DFT results

Formula & Symmetry & System & Functional & Remark & Result & lab value \\
\hline
SrIn4 & I4/mmm & - & DFT-r2SCAN & - & magnetic moment per atom 0.00 μB per atom & - \\
CdSb2Br2 & No. 166 & spin polarisation off & rev-vdW-DF2 & - & ΔEf -0.47 eV per atom & - \\
rubidium bismuth sulfide RbBiS2 & No. 14 & - & r²SCAN+rVV10 & - & dn_avg/dP 44.79 10⁻³ per GPa; maximum stress-optic coefficient 61.37 per TPa; maximum M2 (longitudinal acoustic mode) 195.8 10⁻¹⁵ s³/kg; max. Brillouin FOM (n⁷p²/ρv) 1419 10⁻⁹ m² s/kg & - \\
potassium hafnium titanium oxide K6HfTi2O9 & No. 38 & - & DFT-r2SCAN & - & atomic volume 16.4 Å³ per atom & - \\
intermetallic SrLa5Cd2 & No. 123 & - & anisotropic Eliashberg theory in PBEsol & - & critical temperature within the anisotropic Migdal–Eliashberg formalism 7.7 K & - \\
RbTl2BO3 & No. 198 & - & r²SCAN+rVV10 & - & dn_avg/dP 32.61 10⁻³ per GPa; maximum stress-optic coefficient 36.19 per TPa; maximum M2 (longitudinal acoustic mode) 58.6 10⁻¹⁵ s³/kg; max. Brillouin FOM (n⁷p²/ρv) 758.2 10⁻⁹ m² s/kg & - \\
RbTaB2O6 & No. 31 & - & DFT-HSE06 & - & theoretical energy gap 5.16 eV & - \\
LiAuSn & P63/mmc & - & DFT-r2SCAN & - & r2SCAN logarithmically averaged phonon energy ħω_log 6.3 meV; intrinsic London penetration depth calculated with r²SCAN 39 nm; r2SCAN superconducting coherence length in the clean limit 595 nm; spread of SC gap Δ(k) over the FS, r2SCAN 75 %; r2SCAN product λ⟨ω²⟩ of EPC constant and mean square phonon frequency 84 meV² & - \\
intermetallic BaPbSn2 & No. 123 & - & DFT-r2SCAN & - & ΔEf -0.39 eV per atom & - \\
barium gallium hydride BaGaH5 & No. 155 & - & DFT-HSE06 & - & theoretical energy gap 3.70 eV & - \\
chalcopyrite CdSiAs2 & No. 122 & - & DFT-r2SCAN & - & ΔEf -0.20 eV per atom & formation enthalpy -74.5 kJ/mol \\
MnP-type RhSb & - & - & DFT-r2SCAN & - & ΔEf -0.52 eV per atom & - \\
LiBCl4 & No. 112 & - & r²SCAN+rVV10 & - & ΔEf -1.46 eV per atom & - \\
chalcopyrite AgGaSe2 & - & - & r²SCAN+rVV10 with independent particles and r²SCAN+rVV10's gap & - & IPA optical dielectric constant 8.10; difference in optical absorption threshold between polarizations 0.26 eV & electronic permittivity 6.8 (chalcopyrite) \\
intermetallic ScMgIrPt & No. 216 & - & DFT-r2SCAN & - & electrical resistivity at 300 K 8.3 μΩ·cm & - \\
ReAlSi & Pnma & - & DFT-r2SCAN & - & TDDFT reflectance at 58.4 nm 38.4 %; TDDFT reflectance at 30.4 nm 0.33 %; absorption length at 58.4 nm (TDDFT) 14.2 nm; absorption length at 30.4 nm (TDDFT) 61.7 nm & - \\
Pd6Pt9P2 & R-3 & - & r²SCAN, from the optical spectrum & - & Drude plasma frequency 2.56 eV & - \\
Li2In3 & I4/mmm & - & DFT-r2SCAN & - & ΔEf -0.27 eV per atom & - \\
hexagonal ZrP & No. 194 & - & DFT-PBEsol & - & resistivity of a square wire of width 8 nm at 300 K 45.2 μΩ·cm & - \\
calcium arsenide Ca5As3 & No. 193 & - & r²SCAN+rVV10 & - & ΔEf -1.33 eV per atom & - \\
rubidium silver arsenide Rb2AgAs & No. 63 & - & r²SCAN+rVV10 & - & mass per unit volume 4.58 g/cm^3; ΔE vs. competing phases -34 meV atom⁻¹; cohesive energy Ec 2.44 eV per atom & - \\
lutetium aluminum carbide LuAlC & No. 164 & - & DFT-r2SCAN & - & mass per unit volume 7.10 g/cm^3; ΔE vs. competing phases 225 meV atom⁻¹; cohesive energy Ec 5.51 eV per atom & - \\
barium rhodium silicide BaRhSi & No. 198 & - & DFT-r2SCAN & - & ΔEf -0.74 eV per atom & - \\
CuIn2Te3Br & P1 & - & the Wannier-Mott model (on r²SCAN's masses and permittivity) & - & effective Bohr radius of the Mott-Wannier exciton 32.5 Å; Wannier-Mott exciton binding energy 0.027 eV & - \\
potassium bromide KBr & No. 221 & temperature: 300 & r²SCAN+rVV10 & - & r2SCAN Boltzmann-transport lattice thermal conductivity κl along the best-conducting direction at 300 K 1.48 W m⁻¹ K⁻¹; lattice thermal conductivity along the least conductive direction at 300 K (BTE, r2SCAN) 1.48 W m⁻¹ K⁻¹; κph anisotropy ratio (max/min, 300 K, r2SCAN-BTE) 1.00; average lattice thermal conductivity κL at 300 K without isotope scattering (Boltzmann transport equation, r2SCAN) 1.49 W m⁻¹ K⁻¹; r2SCAN Boltzmann-equation mean phonon linewidth relative to frequency at 300 K 7.3 %; r2SCAN BTE mean free path Λ50 at 50% thermal conductivity accumulation at 300 K 6.0 nm & - \\
Cd2P3I & No. 15 & - & DFT-HSE06 & - & theoretical smallest direct band-gap energy Eg,dir 2.31 eV & Cd2P3I (Cc): band gap 1.83 eV \\
molybdenum rhenium oxide MoReO6 & No. 123 & - & DFT-r2SCAN & - & photon-energy span of the optically clear window above the lowest-lying plasmon mode 0.57 eV; bandwidth of hyperbolic dispersion 0.00 eV; chroma C* 25; L* value 47; redness (a*) -11; CIELAB b* -22 & - \\
B2 HoZn & - & - & DFT-r2SCAN & - & electrical resistivity at 300 K 45.2 μΩ·cm & - \\
Th2Se5 & Pbcn & - & DFT-r2SCAN & without LO-TO splitting & ω_max(Γ) 228 1/cm & - \\
K2Mo3O10 & C2/c & - & DFT-HSE06 & - & theoretical energy gap 4.82 eV & - \\
K2Ir4BP3 & No. 99 & - & DFT-r2SCAN & - & maximum atomic magnetic moment μ_max 0.09 μB; volume magnetization μ0M 0.04 T; abs((N_↑ − N_↓)/(N_↑ + N_↓)) at EF 11 % & - \\
CaUO4 & R-3m & - & r²SCAN, of the electrons alone, at long wavelengths & - & Δn 0.298; real part of the refractive index 2.374 & - \\